{"formula": "GeSb4S7", "sg": "P-3m1", "xc": "HSE06+D3", "volume per atom [A^3/atom]": 22.3}
{"formula": "ZrCo2B2", "sg": "I4/mmm, no. 139", "xc": "r²SCAN", "volume per atom [A^3/atom]": 10.2}
{"formula": "CeFe2Si2", "sg": "I4/mmm, no. 139", "xc": "r²SCAN", "volume per atom [A^3/atom]": 16.4}
{"formula": "KNi2S2", "sg": "P-3m1, no. 164", "xc": "r²SCAN", "volume per atom [A^3/atom]": 17.6, "observed": "KNi2S2 (I4/mmm): volume = 18.44 Å³/atom (diffraction)"}
{"formula": "HoB", "sg": "R-3m, no. 166", "xc": "r2SCAN+D4", "volume per atom [A^3/atom]": 16.5}
{"formula": "Zn3BeTe4", "sg": "P-43m", "xc": "r2SCAN+rVV10", "volume per atom [A^3/atom]": 26.7}
{"formula": "alpha-ThSi2-type LaSi2", "sg": "I41/amd", "xc": "r²SCAN", "volume per atom [A^3/atom]": 21.8}
{"formula": "TaV3Se8", "sg": "P-6m2, no. 187", "xc": "r2SCAN+rVV10", "volume per atom [A^3/atom]": 21.0}
{"formula": "KScO2", "sg": "R-3m, no. 166", "xc": "HSE", "volume per atom [A^3/atom]": 13.7}
{"formula": "AlSiCN", "sg": "Pmn2_1, no. 31", "xc": "HSE06+D3", "volume per atom [A^3/atom]": 10.1}
{"formula": "Y27BeB53", "sg": "P-6m2, no. 187", "case": "NSP calculation", "xc": "r²SCAN", "volume per atom [A^3/atom]": 12.2}
{"formula": "Bi", "sg": "Fm-3m", "case": "no spin", "xc": "r²SCAN", "volume per atom [A^3/atom]": 31.3, "observed": "Bi (R-3m): volume = 35.38 Å³/atom (diffraction)"}
{"formula": "InSiS3", "sg": "P-31m, no. 162", "xc": "HSE06+D3", "volume per atom [A^3/atom]": 20.8}
{"formula": "Sr2CrSbO6", "sg": "I4/m, no. 87", "xc": "r2SCAN+U", "volume per atom [A^3/atom]": 12.2}
{"formula": "SrEr2O4", "sg": "Pnma, no. 62", "xc": "HSE", "volume per atom [A^3/atom]": 14.2}
{"formula": "Al8As7N", "sg": "F-43m, no. 216", "xc": "r2SCANh", "volume per atom [A^3/atom]": 20.8}
{"formula": "CuAu-ordered In0.5Al0.5As", "xc": "r²SCAN", "volume per atom [A^3/atom]": 25.5}
{"formula": "BiScTe3", "sg": "R3m, no. 160", "xc": "rev-vdW-DF2", "volume per atom [A^3/atom]": 32.0}
{"formula": "Y3CuO", "sg": "Cmcm, no. 63", "xc": "r²SCAN", "volume per atom [A^3/atom]": 20.4}
{"formula": "Zr2Cu2Si3", "sg": "P4/nmm", "xc": "r²SCAN", "volume per atom [A^3/atom]": 15.5}
{"formula": "CaMg7In8Se16S4", "sg": "P3m1, no. 156", "xc": "HSE06+D3", "volume per atom [A^3/atom]": 24.1}
{"formula": "Ag3NbTe2Se2", "sg": "Cmm2, no. 35", "xc": "r2SCAN+rVV10", "volume per atom [A^3/atom]": 30.2}
{"formula": "Nd3N2SeBr", "sg": "Pnma", "xc": "r2SCAN+D4", "volume per atom [A^3/atom]": 24.5}
{"formula": "Hf2TiO6", "sg": "P42/mnm", "xc": "r²SCAN", "volume per atom [A^3/atom]": 11.8}
{"formula": "ZrZn2Sn", "sg": "P4/mmm, no. 123", "xc": "r²SCAN", "volume per atom [A^3/atom]": 18.1}
{"formula": "Ag18PdN6Se5O18", "sg": "P1", "xc": "r²SCAN", "volume per atom [A^3/atom]": 14.7}
{"formula": "In3Ge2Se6", "sg": "P312", "case": "no spin", "xc": "HSE06+D3", "volume per atom [A^3/atom]": 27.9}
{"formula": "SiBr3F", "sg": "Pnma, no. 62", "xc": "r²SCAN", "volume per atom [A^3/atom]": 33.4}
{"formula": "BaSiTeO6", "sg": "P312, no. 149", "xc": "r²SCAN", "volume per atom [A^3/atom]": 14.0}
{"formula": "Sr2SmNbO6", "sg": "P21/c", "xc": "HSE", "volume per atom [A^3/atom]": 14.4}
{"formula": "La15Mo8SbO48", "sg": "Cm, no. 8", "xc": "HSE", "volume per atom [A^3/atom]": 16.0}
{"formula": "Sr16MoSi7O32", "sg": "P1, no. 1", "xc": "r2SCAN0", "volume per atom [A^3/atom]": 14.1}